[LDA] LiNbS3 (space group R-3, rhombohedral), (11-20) slab, 6.1 Å thick film: E_vac − E_VBM = 6.52 eV
[r2SCAN+rVV10] CeCo2Si2 (space group I4/mmm, tetragonal), (100) slab, 3.9 Å thick film: E_vac − E_VBM = 4.09 eV
[vdW-DF] MgCdS2 (space group R3m), (11-20) surface, 8.1 Å film: E_vac − E_VBM = 6.19 eV
[PBE] In2Ga2AlAs5 (space group Imm2, orthorhombic), (100) slab, 6.2 Å thick film: E_vac − E_VBM = 4.76 eV
[LDA] In2AlN3 (space group Cmc21, orthorhombic), (100) slab, 10.3 Å thick film: E_vac − E_VBM = 5.38 eV
[PBE+rVV10L] BiSb3Se2Te4 (space group Pm, monoclinic), 2D form, 1L: E_vac − E_VBM = 5.02 eV
[PBEsol] AgLiCl2 (space group R-3m), (10-10) surface, 5.4 Å film: E_vac − E_VBM = 6.02 eV
[PBEsol] InAl2PAs2 (space group I-4m2, tetragonal), (100) slab, 10.1 Å thick film: E_vac − E_VBM = 5.15 eV
[PBE] TaPO5, (100) film, about 10 Å thick (on the ordered crystal's own axes): E_vac − E_VBM = 7.31 eV
[PBEsol] ZrSn2S6, neutral vacancy on the S sublattice (V_{S}) (next to 2 Sn and 1 Zr) in a sheet, 27 atoms/cell: E_vac − E_VBM = 5.99 eV
[PBEsol] ScGaN2 (space group P3m1, trigonal), (11-20) slab, 8.4 Å thick film: E_vac − E_VBM = 4.39 eV
[PBEsol+D3] GaP (gallium phosphide), (110) slab, 7.7 Å thick film: E_vac − E_VBM = 5.37 eV [observed: ionisation energy 6.01 eV ((110) face)]
[PBE+D3(BJ)] alpha-cristobalite silica (space group P41212, tetragonal), (100) slab, 7.6 Å thick film: E_vac − E_VBM = 7.58 eV [observed: SiO2 (amorphous): ionisation energy 9.4 eV]
[PBE] HgS (mercury sulfide) (space group P63mc, hexagonal), (10-10) slab, 11.0 Å thick film: E_vac − E_VBM = 5.51 eV [observed: HgS (phase not stated): ionisation energy 5.9 eV (photoelectric threshold)]
[LDA] Sn2S3Se (space group Pmc21, orthorhombic), 2D form, 1L (remark: doubtful): E_vac − E_VBM = 6.60 eV
[PBEsol] Al5GaSe6, 2D form (remark: doubtful): E_vac − E_VBM = 5.75 eV
[r2SCAN+rVV10] GeBi2Te4 (space group R-3m), sheet, 2 layers: E_vac − E_VBM = 5.01 eV
[PBEsol] thortveitite-type indium disilicate, (110) slab, 15.7 Å thick film: E_vac − E_VBM = 7.29 eV
[LDA] HfSSe (space group P3m1, trigonal), 2D form, 1L: E_vac − E_VBM = 5.89 eV
[HSE06] YScAlN3 (space group P3m1, trigonal), (11-20) slab, 4.8 Å thick film: E_vac − E_VBM = 3.85 eV
[r2SCAN] MgSiN2 (magnesium silicon nitride), (110)-oriented slab, with a thickness of about 10 Å, orientation given in the ordered crystal's own axes: E_vac − E_VBM = 5.54 eV
[rev-vdW-DF2] WS2 (tungsten disulfide) (space group P63/mmc, hexagonal), 2D form, 4-layer-thick film: E_vac − E_VBM = 5.24 eV [observed: WS2 (R3m): ionisation energy 5.74 eV (film, 1 layer)]
[HSE06@PBE] tetragonal zirconia, (100) slab, 10.7 Å thick film: E_vac − E_VBM = 6.80 eV
[HSE06@PBE] MoSeTe (space group P3m1, trigonal), 2D form, 3-layer-thick film (remark: doubtful): E_vac − E_VBM = 5.08 eV